Simulation summary

[DFT (r2SCAN)] Pt13B2 [#2], nickel at an interstitial site (remark: for that concentration alone, with the framework broken): Eb of one added Ni atom = -2.01 eV
[HSE06 with spin-orbit coupling] TlMo3S3 [#176]: decrease in the HSE06 bandgap on including SOC = 0.00 eV
[DFT (r2SCAN)] Li3Mn(IO3)6 [#2]: calculated band-gap energy = 1.24 eV
[r2SCAN+rVV10 with the RPA's correction] ilmenite-type CuVO3 [#148], neutral vacancy on the oxygen sublattice: oxygen vacancy energy E_vac with the random-phase approximation (RPA) correction = 3.88 eV
[r2SCAN+U] low-temperature orthorhombic La2NiO4, magnesium at an interstitial site (remark: with the framework broken): Eb of one added Mg atom = -0.31 eV
[DFT (r2SCAN)] Sc8CS4 [#166]: G = 54 GPa, elastic modulus = 134 GPa
[DFT (r2SCAN)] dolomite-type BaTi(BO3)2 [R-3]: B0 = 106 GPa
[DFT (r2SCAN)] Ca3Ag5 [P-62m], (20-21) surface: specific surface energy = 0.73 J/m2
[r2SCAN+rVV10] CaZn2Te3 [Cc]: formation energy per atom = -0.83 eV per atom
[r2SCAN+rVV10] Sc3VO6 [#206], (111) surface: ionization potential (semilocal DFT) = 4.43 eV, E_vac − E_CBM (semilocal DFT) = 3.46 eV
[r2SCAN+rVV10] cubic ZnS: G = 35 GPa, elastic modulus = 93 GPa [measured: shear modulus 31.2 GPa (β), Young's modulus 74.5 GPa (zinc blende)]
[hybrid DFT (HSE06)] CaGa2S4 [#14]: mean atomic volume = 23.0 Å3/atom [measured: volume 22.55 Å³/atom (270 K, diffraction)]
[DFT (r2SCAN)] CeGeSi [#109], (105) surface: adsorption energy of intact H2 (r²SCAN) = -0.45 eV
[r2SCAN+rVV10] Ag2AlBSe4 [#82]: minimum site-exchange energy of two unlike atoms = 0.28 eV
[DFT (r2SCAN)] UCr2Al20 [#227]: density ρ = 3.99 g/cm3, energy relative to competing phases = -25 meV per atom, cohesive energy (E_coh) = 3.81 eV per atom, DOS at EF = 0.47 per eV per atom
[DFT (r2SCAN)] Y3RhGa3 [#12], neutral vacancy on the gallium sublattice: change in net spin moment caused by a single vacancy = 0.00 Bohr magnetons
[r2SCAN+rVV10] YMg3Ni [#11]: degree of elongation of the equilibrium particle shape = 1.02, equilibrium crystal shape (ECS) flatness = 1.07, relative area of the most exposed facet family in the Wulff construction = 17 %, area-weighted mean surface energy from the Wulff construction = 1.069 J/m2, formation energy of a 5 nm nanoparticle = 0.033 eV per atom, Wulff crystal sphericity = 0.96
[DFT (r2SCAN)] TaWB [#63], (151) surface: specific surface energy = 3.68 J/m2
[DFT (r2SCAN)] Y5Ge3 [#193]: density ρ = 5.46 g/cm3, energy relative to competing phases = -41 meV per atom, cohesive energy (E_coh) = 4.96 eV per atom, DOS at EF = 0.49 per eV per atom [measured: density 5.4 g/cm³ (hexagonal)]
[DFT (r2SCAN)] V5Mn4Os [#123], no spin: formation energy per atom = -0.19 eV per atom
[hybrid DFT (HSE06)] VO(AsO4) [#14]: calculated smallest direct gap = 4.00 eV
[r2SCANh] PbMg8Hg7Zn16S32 [#111]: magnetic moment per atom = 0.00 μB/atom
[DFT (r2SCAN)] ordered Cd0.5Zn0.5Te [#12]: density ρ = 6.74 g/cm3, energy relative to competing phases = 253 meV per atom, cohesive energy (E_coh) = 2.09 eV per atom
[G0W0@r2SCAN] LaZrSbO6 [#149]: calculated G₀W₀ quasiparticle band gap = 5.76 eV
[r2SCAN, against HSE06's band edges] Zn2GaPN4 [I-4], Li on Zn's site: deepest defect transition level, from the nearer of the VBM and CBM = 0.54 eV, acceptor ionization energy ΔEA from the valence band edge = 0.54 eV, defect capture barrier Eb (classical) = 2.72 eV, acceptor-related emission peak energy = 2.68 eV
[DD-r2SCANH with spin-orbit coupling] Cd5TeS4 [I-4m2]: calculated band-gap energy = 1.59 eV [measured: CdS0.8Te0.2 (alloy): optical gap 2.0 eV (film, direct allowed transition, Tauc plot)]
[hybrid DFT (HSE06)] Ba2MgSi2O7 [#15]: calculated band-gap energy = 6.25 eV [measured: Ba2MgSi2O7 (phase not stated): band gap 7.44 eV (approximate, host of Eu-doped phosphor, photoluminescence excitation)]
[DFT (r2SCAN)] InTi3N2 [#194], face: (0 0 1): E_surf of the energetically most favourable (001) termination = 1.03 J/m2, work function Φ of the (001) surface (lowest-energy termination) = 3.98 eV
[DFT (r2SCAN)] Ta2Ni7 [#12], (26-1) surface, no spin: specific surface energy = 2.70 J/m2
[r2SCAN+rVV10] Zr2GeAsTe2 [#115]: degree of elongation of the equilibrium particle shape = 1, equilibrium crystal shape (ECS) flatness = 4.851, relative area of the most exposed facet family in the Wulff construction = 68 %, area-weighted mean surface energy from the Wulff construction = 0.47 J/m2, formation energy of a 5 nm nanoparticle = -0.847 eV per atom, Wulff crystal sphericity = 0.63
[r2SCAN+rVV10] MgCd2S3 [#36]: G = 17 GPa, elastic modulus = 47 GPa
[band alignment in G0W0 (on r2SCAN's bands)] Sr3SbBO3 [P63/mmc], (10-12) surface: E_vac − E_VBM at the G0W0 level = 3.87 eV, G0W0 electron affinity = 0.17 eV